Mo4SSe4Te3 (P3m1), +1% biaxial strain parallel to (0001) by PET-OMat-S+D3(BJ) (machine-learned potential) (remark: without LO-TO splitting) → top optical phonon 416 cm⁻¹
TiW (P21/m), +1% biaxial strain in the (001) plane by r2SCAN meta-GGA → density of states within about 0.2 eV of the Fermi level 1.079 states/eV per atom, mean Fermi velocity 3.473 10⁵ m/s, energy relative to the unstrained cell 2.389 meV/atom, mean in-plane stress, positive in tension 2.479 GPa
Ba3ZrTi2O9 (P4mm) by DFT (PBEsol) → volume 13.3 Å³ per atom
Al4PSb2As (Pmm2) by DFT (PBE) → volume 26.1 Å³ per atom
HfMoN2 (P-6m2) by DFT (PBEsol) → energy of formation -1.03 eV per atom
AlCl3 (C2/m), at 1 GPa by PBE+D3(BJ) → mean electron mass 0.95 electron masses
CsPbBrCl2 perovskite (P4/mmm), -1% biaxial strain parallel to (100) by r2SCAN meta-GGA → volume 37.6 Å³ per atom
cubic WO3 by DFT (PBEsol) → calculated band gap 0.58 eV [measured: WO3 (monoclinic): band gap 2.6 eV (approximate value)]
RhCoAs (Pnma) by DFT (PBE) → volume 13.2 Å³ per atom [measured: volume 12.99 Å³/atom (diffraction)]
Ti3Co3Ge2Si (P-6), +2% biaxial strain parallel to (0001) by SevenNet-0 (machine-learned potential) → energy relative to the unstrained cell 4.463 meV/atom, mean in-plane stress, positive in tension 2.463 GPa
ordered W0.5Mo0.5Se2, two-dimensional structure, fixed WMoS4 cell by rSCAN → ionization potential 5.29 eV
WSeO6 (P4/mmm), at 3 GPa by DFT (PBEsol) → volume 12.3 Å³ per atom
ordered FeGa0.6Al0.4 (C2/m) by DFT (PBEsol) → density of states at the Fermi level 0.957 states/eV per atom, spin polarisation near the Fermi level -65.85 %, largest spin moment on one atom 1.827 μB
ordered Sc0.8In0.2N (R-3m), ε_[11-20] = -1%, uniaxial by PET-OMAD-S (machine-learned potential) → volume 11.4 Å³ per atom
Cs2AgInCl6 double perovskite (Fm-3m), ε_[111] = -2%, uniaxial by mBJ → calculated band gap 2.26 eV
Pd2Co3Si10 (R-3m) by PET-OMat-S (machine-learned potential) → energy of formation -0.36 eV per atom
TiV2NbSe8 (Cmm2) by DFT (PBEsol) → volume 21.2 Å³ per atom
TiMoSe4 (P-6m2) by PBE+D3(BJ) → volume 20.3 Å³ per atom
MnCoS (F-43m) by SCAN → density of states within about 0.4 eV of the Fermi level 0.590 states/eV per atom, spin polarisation near the Fermi level 99.50 %, largest spin moment on one atom 3.628 μB
CoB (Pnma), ε_[100] = -1.2%, uniaxial by DFT (PBEsol) → volume 7.5 Å³ per atom [measured: unstrained CoB (Pnma): volume 7.86 Å³/atom (diffraction)]
2H-NbSe2 by rVV10 → bulk modulus 46 GPa [measured: bulk modulus 41 GPa]
8H-SiC, ε_[11-20] = -1.5%, uniaxial by MACE-MPA-0+D3(BJ) (machine-learned potential) → volume 10.2 Å³ per atom [measured: unstrained SiC (8-layer polytype, P63mc): volume 10.34 Å³/atom (diffraction)]
HfC (P-6m2) by DFT-LDA (remark: doubtful: it includes the strain energy of another functional's geometry) → energy of formation -0.28 eV per atom [measured: HfC (fcc, Fm-3m): formation enthalpy -209.7 kJ/mol]
B3N2P (Imm2), applied [001]–[100] shear of +3% by MACE-MPA-0 (machine-learned potential) → energy relative to the unstrained cell 3.105 meV/atom, shear stress 4.128 GPa
Pt2PbSi (Pmc21), fixed Pt2GeSi cell by DFT (PBEsol) → density of states within about 0.2 eV of the Fermi level 0.201 states/eV per atom
PtCuAl3 (P3m1), +1% biaxial strain in the (0001) plane by DFT (PBE) → volume 16.0 Å³ per atom
C5SnN8 (I-4) by PET-OMat-S (machine-learned potential) → volume 9.0 Å³ per atom
SnZr2S6, sheet by DFT (PBEsol) → electron affinity 5.93 eV
TaMoRe2 (P2/m) by PET-MAD-S 1.6 (machine-learned potential) → shear modulus (Hill average) 78.37 GPa, Young's modulus (Hill average) 208.8 GPa, Poisson's ratio (Hill average) 0.332, longitudinal speed of sound in a polycrystal 4.254 km/s, transverse speed of sound in a polycrystal 2.133 km/s, elastic Debye temperature 284.8 K
W3TaO8 (P2/m) by DFT (PBE) → density 10.42 g/cm³, mean distance to the nearest neighbour 1.995 Å, lattice constant a 5.000 Å, lattice constant b 2.744 Å, lattice constant c 9.996 Å, β of the conventional cell 90.08 °
HgMg3S2Te2 (P3m1) by DFT (PBEsol) → energy of formation -0.85 eV per atom
ordered W0.2Mo0.8 (Fmmm), +1% biaxial strain parallel to (001) by DFT (PBE) → calculated band gap 0.00 eV